Experiment gives LaRh3B2 (P6/mmm) a = 5.486, c = 3.136 Å (hexagonal kagome-layered structure, powder X-ray diffraction refinement). We ran DFT-r2SCAN on LaRh₃B₂ [P6/mmm] and found that its lattice constant a is 5.477 Å, its unit cell dimension c is 3.151 Å, its calculated density is 9.520 g/cm³, its mean nearest-neighbour (NN) spacing is 2.385 Å and its avg. distance from La to its 20 NNs is 3.159 Å.

When the magnesium titanium trioxide(001) surface [C2/m] (17.8 Å film) is calculated with DFT-r2SCAN, the E_vac − E_VBM is 8.41 eV.

When PbCdTe₂ [R3̄m] is calculated with DFT-PBEsol, the lattice constant a is 4.406 Å, the unit cell dimension c is 21.47 Å, the calculated density is 7.930 g/cm³, the mean nearest-neighbour (NN) spacing is 3.067 Å and the shortest interatomic contact is 3.021 Å.

We ran MS2 on Pb₂HfTiO₆ [I4/m] (remark: doubtful) and found that its harmonic mean of the directional hole effective masses is 0.672 m0.

We ran PET-MAD-S 1.6 (machine-learned potential) on the TiNbC(112̄0) surface [P3m1] (4.6 Å film) and found that its surface energy γ is 3.16 J/m².

We ran DFT-PBE on a sheet of Bi3SbS6 (remark: doubtful) and found that its E_vac − E_VBM is 5.48 eV.

When the TiTaN(100) surface [Cmmm] (3.5 Å film) is calculated with DFT-PBEsol, the average DOS within approximately ±0.2 eV of the Fermi level is 0.777 states/eV per atom.

We ran DFT-PBEsol on SnGeTe₂ [R3m] and found that its lattice constant a is 4.296 Å and its unit cell dimension c is 43.03 Å.